DFT results

When chalcopyrite cadmium germanium diarsenide is calculated with PBE+D3(BJ), the V/N is 25.5 Å³/atom.

When NbMoSe$_{2}$S$_{2}$ (space group P3m1, trigonal) ((4,4) superlattice) is calculated with PBE+D3(BJ), the V/N is 19.1 Å³/atom.

We ran PBE on Ta6BSi2 (space group P-62m) and found that its V/N is 15.6 Å³/atom.

When LiAuPdO$_{2}$ (lithium gold palladium oxide) (space group Imm2, orthorhombic) is calculated with SevenNet-0 (machine-learned potential), the V/N is 12.5 Å³/atom.

We ran PBEsol on the Fe-Ni compound Fe$_{3}$Ni (space group P4/mmm, tetragonal) and found that its V/N is 11.1 Å³/atom.

We ran Stillinger-Weber (force field) on Cd2Zn2TeSe2S (space group R3m) (1 + 1 superlattice) and found that its V/N is 25.8 Å³/atom.

We ran SevenNet-0+D3(BJ) (machine-learned potential) on Sc$_{2}$AlInN$_{4}$ (scandium aluminum indium nitride) (space group I$\bar{4}$m2, tetragonal) ((1,1) superlattice) and found that its V/N is 11.0 Å³/atom.

When CoNiSi$_{4}$ (cobalt nickel silicide) (space group P4/nmm, tetragonal) ((2,2) superlattice) is calculated with GFN1-xTB (tight binding), the V/N is 14.3 Å³/atom.

We ran r²SCAN+D3(BJ) on TaNbSeSTe$_{2}$ (space group P3m1, trigonal) ((1,1) superlattice) and found that its V/N is 24.0 Å³/atom.

We ran r2SCAN on the Re-Ir compound Re$_{3}$Ir (space group I4/mmm, tetragonal) and found that its V/N is 14.6 Å³/atom.

When ordered Mg$_{0.5}$Zn$_{0.5}$Te (space group P$\bar{4}$m2, tetragonal) is calculated with PBEsol, the V/N is 30.6 Å³/atom.

When YAlO$_{3}$ (yttrium monoaluminate) (space group R$\bar{3}$c, rhombohedral) is calculated with PBEsol, the V/N is 10.0 Å³/atom. As measured, YAlO3 (P63/mmc) has a volume of 12.34 Å³/atom (diffraction).